First-principles data

[hybrid DFT (HSE06)] tetragonal PdBi2O4 (P4/ncc): computed least direct gap = 2.18 eV, density = 8.68 g/cm³, energy above competing phases = -21 meV/atom; vs experimental value: density = 8.93 g/cm³ (tetragonal, Bi2CuO4 type, X-ray density, X-ray diffraction)
[hybrid DFT (HSE06)] tetragonal V2Ca3H4Si2O8 (I-42d): computed least direct gap = 3.46 eV
[hybrid DFT (HSE06)] Al3F11 (C2/m): computed least direct gap = 6.94 eV
[hybrid DFT (HSE06)] monoclinic NbBiO5 (Cc): computed least direct gap = 2.21 eV
[hybrid DFT (HSE06)] AlCl2 (Pnna): computed least direct gap = 4.39 eV
[DFT (r2SCAN)] Ti3Os5Ge2 (R-3m): computed least direct gap = 0.53 eV
[hybrid DFT (HSE06)] BN (P63/mmc): computed least direct gap = 6.11 eV, density = 1.90 g/cm³, energy above competing phases = -1208 meV/atom; vs experimental value: BN (hexagonal (h-BN), P63/mmc): smallest direct gap = 6.4 eV (film, 300 K, photocurrent spectroscopy); BN (phase not stated): density = 2.25 g/cm³ (300 K)
[hybrid DFT (HSE06)] tetragonal AlBe2CuS4 (I-4): computed least direct gap = 3.45 eV
[hybrid DFT (HSE06)] Lu2BeS4 (Pnma): computed least direct gap = 3.45 eV, computed band gap with spin-orbit coupling = 3.39 eV
[r²SCAN+D4] orthorhombic Bi2O3 (Pnma): computed least direct gap = 3.30 eV; vs experimental value: Bi2O3 (β, tetragonal, P-421c): band gap = 2.58 eV
[r²SCAN+U] cubic Sn2NiF6 (Pa-3): computed least direct gap = 4.18 eV
[HSE06+D3] rhombohedral Y2Te2S (R-3m): computed least direct gap = 1.44 eV, computed band gap with spin-orbit coupling = 0.54 eV, density = 5.44 g/cm³, energy above competing phases = 174 meV/atom